First-principles data

formula	space group	system	theory	result	expt.
chromium tantalum oxide (CrTa2O6)	P2_1/c	-	r2SCAN+U	net spin moment 0.0 Bohr magnetons per atom	-
NiZnAl4	P4/mcc	spin-orbit: if heavy	isotropic Eliashberg theory in r2SCAN	r2SCAN superconducting transition temperature from isotropic Eliashberg theory including any spin-orbit correction 0.7 K	-
silver ruthenium vanadium oxide (AgRu2V3O12)	P-1	-	r2SCAN+U	maximum atomic magnetic moment μ_max 0.98 μB; saturation magnetic polarisation Js 0.00 T; energy gain of the FM state over the most stable alternative spin configuration -19 meV per magnetic atom	-
La3YO6	Ia-3	-	first-order quasi-harmonic phonons in HSE06 (with r2SCAN's k-mesh correction)	quasi-harmonic atomic volume at 300 K (HSE06) 17.56 Å3/atom; fraction of the positive expansion contribution compensated by NTE modes (mode Grüneisen parameter γi < 0) at 300 K, calculated with HSE06 1 %	-
ZnAl2GeN4	I-42m	-	AMSET without the carriers' screening of phonons (r2SCAN's bands fitted to HSE06's, with spin-orbit coupling)	μn at 900 K from AMSET 43 cm2/V·s; (S²σ)_max (n-type, T = 900 K, AMSET) 6.4 μW/(cm K²); S (AMSET, ne = 10¹⁹ cm⁻³, T = 900 K) -262 μV K⁻¹; ZT at optimal n-type doping (T = 900 K, assumed κL) 0.34; AMSET electron mobility along the second-best axis at 900 K 46 cm2/V·s; intrinsic electron–polar-phonon scattering rate at 900 K 125.4 per ps	-
lanthanum antimonide (La2Sb)	I4/mmm	-	r2SCAN+rVV10	heat of formation -1.1 eV atom⁻¹	formation enthalpy -293.8 kJ/mol (300 K, direct-reaction isoperibol calorimetry)
bismuth scandium telluride (BiScTe3)	R3m	-	r2SCAN+rVV10	density ρ 6.53 g/cm³; ΔE vs. competing phases 24 meV/atom; cohesion energy 3.66 eV atom⁻¹	-
MoTeSe	P-3m1	-	Boltzmann equation in r2SCAN+rVV10	off-diagonal fraction κOD/κL at 300 K (BTE, r2SCAN) 0.14 %; κL,max/κL,min at 300 K (r2SCAN, BTE) 15.95; lattice contribution to the thermal conductivity along the least conducting axis at 300 K, calculated by solving the BTE with the r²SCAN functional 1.99 W/m·K; r2SCAN BTE mode-averaged phonon linewidth normalized by frequency at 300 K 0.36 %; isotropically averaged lattice contribution to the thermal conductivity at 300 K (vdW-corrected r2SCAN) 21.81 W/m·K	-